{"formula": "chalcopyrite lithium gallium telluride", "case": "under 0.5 GPa pressure", "xc": "PET-OMAD-S (machine-learned potential)", "elastic constant C44 [GPa]": 17.80, "Poisson's ratio (Hill average)": 0.320, "longitudinal speed of sound in a polycrystal [km/s]": 3.154, "transverse speed of sound in a polycrystal [km/s]": 1.624, "elastic Debye temperature [K]": 176.6}
{"formula": "calcium digermanide (CaGe2)", "sg": "P-3m1, No. 164", "xc": "PET-OMAD-S (machine-learned potential)", "elastic constant C44 [GPa]": 36.92, "Poisson's ratio (Hill average)": 0.277, "longitudinal speed of sound in a polycrystal [km/s]": 4.390, "transverse speed of sound in a polycrystal [km/s]": 2.439, "elastic Debye temperature [K]": 286.6}
{"formula": "AgNiRh2", "sg": "I4/mmm, No. 139", "xc": "PET-OMat-S (machine-learned potential)", "elastic constant C44 [GPa]": 84.42, "Poisson's ratio (Hill average)": 0.343, "longitudinal speed of sound in a polycrystal [km/s]": 4.832, "transverse speed of sound in a polycrystal [km/s]": 2.365, "elastic Debye temperature [K]": 326.5}
{"formula": "B2 YZn", "sg": "Pm-3m", "xc": "DFT (PBEsol)", "elastic constant C44 [GPa]": 47.07, "Poisson's ratio (Hill average)": 0.277, "longitudinal speed of sound in a polycrystal [km/s]": 4.381, "transverse speed of sound in a polycrystal [km/s]": 2.434, "elastic Debye temperature [K]": 288.8, "experimental value": "C44 47.3 GPa (single crystal, single-crystal measurement), Debye temperature 306.8 K (single crystal, from elastic constants, single-crystal elastic constants)"}
{"formula": "AgAlO2", "sg": "P63/mmc", "xc": "PET-OMAD-S (machine-learned potential)", "elastic constant C44 [GPa]": 20.00, "Poisson's ratio (Hill average)": 0.331}
{"formula": "Al2PSb", "sg": "P3m1, No. 156", "xc": "PET-OMAD-S (machine-learned potential)", "elastic constant C44 [GPa]": 27.01, "Poisson's ratio (Hill average)": 0.291, "Vickers hardness (empirical estimate) [GPa]": 4.592, "longitudinal speed of sound in a polycrystal [km/s]": 5.425, "transverse speed of sound in a polycrystal [km/s]": 2.944, "elastic Debye temperature [K]": 336.9}
{"formula": "Al3W2", "sg": "I4/mmm, No. 139", "xc": "PET-OMAD-S (machine-learned potential)", "elastic constant C44 [GPa]": 91.34, "Poisson's ratio (Hill average)": 0.383}
{"formula": "AgAlCo2", "sg": "P4/mmm, No. 123", "xc": "MACE-MPA-0 (machine-learned potential)", "elastic constant C44 [GPa]": 109.9, "Poisson's ratio (Hill average)": 0.322, "longitudinal speed of sound in a polycrystal [km/s]": 5.142, "transverse speed of sound in a polycrystal [km/s]": 2.638, "elastic Debye temperature [K]": 371.9}
{"formula": "AlGaN2", "sg": "P-4m2, No. 115", "xc": "PET-OMAD-S (machine-learned potential)", "elastic constant C44 [GPa]": 151.1, "Poisson's ratio (Hill average)": 0.262, "Vickers hardness (empirical estimate) [GPa]": 16.03, "longitudinal speed of sound in a polycrystal [km/s]": 8.332, "transverse speed of sound in a polycrystal [km/s]": 4.734, "elastic Debye temperature [K]": 706.0}
{"formula": "BInNP", "sg": "P3m1, No. 156", "xc": "DFT-LDA", "elastic constant C44 [GPa]": 53.00, "Poisson's ratio (Hill average)": 0.263, "longitudinal speed of sound in a polycrystal [km/s]": 6.923, "transverse speed of sound in a polycrystal [km/s]": 3.925, "elastic Debye temperature [K]": 548.1}
{"formula": "scheelite-type HfSiO4", "sg": "I41/a", "xc": "PET-OMAD-S (machine-learned potential)", "elastic constant C44 [GPa]": 96.90, "Poisson's ratio (Hill average)": 0.300, "longitudinal speed of sound in a polycrystal [km/s]": 7.151, "transverse speed of sound in a polycrystal [km/s]": 3.824, "elastic Debye temperature [K]": 598.0}
{"formula": "AgAl2Cu", "sg": "R3m, No. 160", "xc": "EAM (force field)", "remark": "doubtful: it relaxed to a cell whose proportions differ from the given one's by over 8%", "elastic constant C44 [GPa]": 32.20, "Poisson's ratio (Hill average)": 0.355, "longitudinal speed of sound in a polycrystal [km/s]": 5.124, "transverse speed of sound in a polycrystal [km/s]": 2.429, "elastic Debye temperature [K]": 325.1}
{"formula": "B3 zinc oxide", "xc": "DFT (PBEsol)", "elastic constant C44 [GPa]": 62.99, "Poisson's ratio (Hill average)": 0.379, "longitudinal speed of sound in a polycrystal [km/s]": 5.887, "transverse speed of sound in a polycrystal [km/s]": 2.603, "elastic Debye temperature [K]": 384.4, "experimental value": "ZnO (P63mc): longitudinal speed of sound 6.4 km/s (300 K), transverse speed of sound 2.84 km/s (293 K); ZnO (hexagonal, P63mc): Poisson's ratio 0.358 (293 K, polycrystal average from single-crystal data); ZnO (wurtzite, P63mc): Debye temperature 416 K (calorimetric, low-temperature limit)"}
{"formula": "RbS2", "sg": "I4/mmm, No. 139", "xc": "DFT (PBEsol)", "elastic constant C44 [GPa]": -10.78, "Drude plasma energy (mean over directions) [eV]": 2.820, "Drude plasma energy (in the basal plane) [eV]": 1.954, "Drude plasma energy (along c) [eV]": 4.027, "resistivity times mean free path, ρλ (mean over directions) [10⁻¹⁶ Ω m²]": 18.34, "resistivity times mean free path, ρλ (in the basal plane) [10⁻¹⁶ Ω m²]": 33.04}
{"formula": "cubic sodium antimonide", "xc": "DFT-LDA", "elastic constant C44 [GPa]": 29.05, "Poisson's ratio (Hill average)": 0.285}
{"formula": "chalcopyrite-type zinc tin antimonide", "xc": "DFT (PBE)", "elastic constant C44 [GPa]": 29.04, "Poisson's ratio (Hill average)": 0.269, "longitudinal speed of sound in a polycrystal [km/s]": 3.622, "transverse speed of sound in a polycrystal [km/s]": 2.036, "elastic Debye temperature [K]": 211.5, "experimental value": "longitudinal speed of sound 4.03 km/s (corrected for porosity, at room temperature, by ultrasonic pulse echo, on a sintered polycrystal of 85% density), transverse speed of sound 2.3 km/s (corrected for porosity, at room temperature, by ultrasonic pulse echo, on a sintered polycrystal of 85% density), Debye temperature 243 K (polycrystal, from elastic constants, from pulse-echo speeds of sound extrapolated to zero porosity)"}
{"formula": "AuBaSb", "sg": "P6_3/mmc, No. 194", "xc": "DFT (PBEsol)", "elastic constant C44 [GPa]": 25.10, "Poisson's ratio (Hill average)": 0.260, "longitudinal speed of sound in a polycrystal [km/s]": 3.300, "transverse speed of sound in a polycrystal [km/s]": 1.880, "elastic Debye temperature [K]": 200.2}
{"formula": "Al2C2Ti3W", "sg": "P3m1, No. 156", "xc": "PET-MAD-S 1.6 (machine-learned potential)", "elastic constant C44 [GPa]": 130.6, "Poisson's ratio (Hill average)": 0.187, "longitudinal speed of sound in a polycrystal [km/s]": 7.003, "transverse speed of sound in a polycrystal [km/s]": 4.344, "elastic Debye temperature [K]": 597.1}
{"formula": "CsCl-type LaCd", "sg": "Pm-3m", "xc": "DFT (PBEsol)", "elastic constant C44 [GPa]": 36.23, "Poisson's ratio (Hill average)": 0.337}
{"formula": "Heusler Pd2ScSn", "sg": "Fm-3m, No. 225", "xc": "DFT (PBEsol)", "elastic constant C44 [GPa]": 67.85, "Poisson's ratio (Hill average)": 0.385}
{"formula": "scheelite-type barium tungstate", "sg": "I4_1/a, No. 88", "xc": "PET-OMAD-S (machine-learned potential)", "elastic constant C44 [GPa]": 26.12, "Poisson's ratio (Hill average)": 0.321, "longitudinal speed of sound in a polycrystal [km/s]": 3.799, "transverse speed of sound in a polycrystal [km/s]": 1.949, "elastic Debye temperature [K]": 255.1}
{"formula": "CTiW", "sg": "R3m, No. 160", "xc": "SevenNet-l3i5 (machine-learned potential)", "remark": "doubtful: the cell is unstable against strain in DFT", "elastic constant C44 [GPa]": 53.38, "Poisson's ratio (Hill average)": 0.359, "longitudinal speed of sound in a polycrystal [km/s]": 5.343, "transverse speed of sound in a polycrystal [km/s]": 2.506, "elastic Debye temperature [K]": 360.6}
{"formula": "Hg2MgS3", "sg": "I-4m2, No. 119", "xc": "PET-OMAD-S (machine-learned potential)", "elastic constant C44 [GPa]": 23.75, "Poisson's ratio (Hill average)": 0.376, "longitudinal speed of sound in a polycrystal [km/s]": 3.621, "transverse speed of sound in a polycrystal [km/s]": 1.616, "elastic Debye temperature [K]": 187.4}
{"formula": "C2HfTa", "sg": "P4/mmm, No. 123", "xc": "PET-OMAD-S (machine-learned potential)", "elastic constant C44 [GPa]": 128.0, "Poisson's ratio (Hill average)": 0.240, "longitudinal speed of sound in a polycrystal [km/s]": 5.959, "transverse speed of sound in a polycrystal [km/s]": 3.484, "elastic Debye temperature [K]": 509.6}